DFT-PBEsol gives Hf2Ti2VN5 (Imm2) a formation energy of -1.7 eV atom⁻¹.
DFT (LDA) gives CsRbFCl(110) surface (P4mm) (9.5 Å thick film) an ionization potential (IP) of 5.8 eV.
PET-OMat-S (machine-learned potential) gives a Sb substitutional on S in ordered ZnS0.5Se0.5 (R3m) (1 in every 7 substituted) a substitution energy of 2.5 eV.
vdW-DF-C09 predicts that delta-Ni2Al3(0001) surface (P-3m1) (9.8 Å thick film) has a density of electronic states g(E) within roughly 0.2 eV on either side of the Fermi level of 0.243 states/eV per atom.
MACE-MPA-0 (machine-learned potential) gives the (11-20) face of lithium bismuthate (LiBiO3) (R-3c) (8.1 Å thick film) a surface energy per unit area of 0.8 J/m².
HSE06@PBE predicts that Na3Li3Cl4I2(110) surface (P2/m) (3.5 Å thick film) has a computed lowest direct band-gap energy E_dir of 4.634 eV.
EAM (force field) predicts that AuCu (Pmmn) (remark: doubtful: it relaxed to a cell whose proportions differ from the given one's by over 8%) has a mean atomic volume of 14 Å^3/atom. Experiment gives AuCu (P4/mmm) a volume of 14.39 Å³/atom (diffraction).
MACE-MPA-0 (machine-learned potential) predicts that Co3RuSi8 (Pm-3m) has a mean atomic volume of 13 Å^3/atom.
MS2 predicts that a neutral Au monovacancy in AuBeSb (Cmc2_1) (supercell of 24 atoms) has a density of electronic states g(E) within roughly 0.4 eV on either side of the Fermi level of 0.148 states/eV per atom.
DFT-PBE predicts that SnPbZrTiO6 (Pmm2) (remark: doubtful) has an effective mass of electrons of 0.54 m_0.
PET-OMat-S (machine-learned potential) predicts that an In substitutional on Sn in ordered Sn0.25Si0.25Ge0.5 (R3m) (1 in every 7 substituted) has a substitution energy of 0.3 eV.
DFT-PBEsol gives a Ti substitutional on Sc in magnesium scandium sulfide (MgSc2S4) (I4_1/amd) (1 in every 8 substituted) (remark: doubtful: the moment doesn't fit the electron count, so bands are partly filled on this k-mesh) a net spin magnetisation per cell of 0.776 μ_B and a highest spin moment of any atom of 0.543 μ_B.
DFT-PBEsol predicts that Ti3Pb(0001) surface (P6_3/mmc) (9.5 Å thick film) has a surface energy per unit area of 1.6 J/m².
DFT-PBE predicts that HfZrN(010) surface (Cmmm) (3.8 Å thick film) has an average nearest-neighbor distance of 2.200 angstrom, a slab thickness d between the centres of the outermost atoms of 2.871 angstrom and a shortest interatomic distance of 2.179 angstrom.
SevenNet-0 (machine-learned potential) gives ordered Hf0.5Ti0.5Si(010) surface (Pmc2_1) (10.3 Å thick film) a surface energy per unit area of 2.1 J/m².
DFT-PBE gives rutile-type calcium dibromide(001) surface (8.8 Å thick film) a conduction band minimum below the vacuum level of 2.4 eV.